{"formula": "C₂NiYb", "sg": "Amm2, no. 38", "case": "neutral Yb vacancy defect, 32 atoms per supercell", "xc": "GAM", "remark": "4f moments left out", "density of states within about 0.4 eV of the Fermi level [states/eV per atom]": 0.341, "net spin moment of the cell [μB]": 0.000, "largest spin moment on one atom [μB]": 0.000}
{"formula": "Mg3N2", "sg": "Ia-3", "xc": "RS-DDH", "calculated widest gap near the Fermi level [eV]": 3.116, "calculated gap between filled and empty levels [eV]": 3.116, "measured": "band gap 2.8 eV"}
{"formula": "As₃La₂Ni₄Sb", "sg": "P-4m2, no. 115", "case": "Pb replacing Sb, substituted fraction x = 1/4", "xc": "DFT-PBEsol", "density of states within about 0.4 eV of the Fermi level [states/eV per atom]": 0.550}
{"formula": "As₃Ba(010) surface", "sg": "P2₁/c, no. 14", "case": "11.7 Å slab", "xc": "rev-vdW-DF2", "calculated band gap [eV]": 0.00}
{"formula": "Ca₄Ga₂In₂NP₃", "sg": "I4mm, no. 107", "xc": "DFT-PBEsol", "energy of mixing from Ca2InGaN2 and Ca2InGaP2 in the P4mm structure [meV/atom]": 46.23}
{"formula": "AuSbSn₃(001) surface", "sg": "P2₁/c, no. 14", "case": "17.8 Å slab", "xc": "DFT (LDA)", "remark": "doubtful: it includes the strain energy of another functional's geometry", "surface energy [J/m2]": 0.42}
{"formula": "Ruddlesden-Popper strontium orthotitanate", "case": "Na replacing Ti, substituted fraction x = 1/5", "xc": "DFT-HSE06", "calculated widest gap near the Fermi level [eV]": 2.792, "calculated gap between filled and empty levels [eV]": 0.047, "net spin moment of the cell [μB]": 3, "largest spin moment on one atom [μB]": 0.721, "measured": "undoped Sr2TiO4 (I4/mmm): band gap 3.52 eV (powder, 295 K, diffuse reflectance)"}
{"formula": "NiRh₂Sc", "sg": "P4/mmm, no. 123", "case": "Ir replacing Rh, substituted fraction x = 1/16", "xc": "PET-OMat-S (machine-learned potential)", "substitution energy [eV]": -0.04}
{"formula": "FeAlO4", "sg": "I41md", "case": "neutral Fe-on-Al antisite, 36-atom cell", "xc": "DFT-PBEsol", "remark": "not the ground state", "net spin moment of the cell [μB]": 19, "largest spin moment on one atom [μB]": 1.966}
{"formula": "InLa₂Zn", "sg": "P4/mmm, no. 123", "xc": "DFT-r2SCAN", "density of states within about 0.2 eV of the Fermi level [states/eV per atom]": 0.852, "mean Fermi velocity [10⁵ m/s]": 2.840}
{"formula": "Sr2AgCu3Sb4", "sg": "C222", "case": "Ba substituting for Sr, 1 in 6", "xc": "DFT-r2SCAN", "density of states within about 0.4 eV of the Fermi level [states/eV per atom]": 0.299}
{"formula": "purple plague (AuAl₂)", "sg": "Fm-3m, no. 225", "case": "Pb replacing Al, substituted fraction x = 1/16", "xc": "WC", "remark": "doubtful: it includes the strain energy of another functional's geometry", "substitution energy [eV]": 1.52}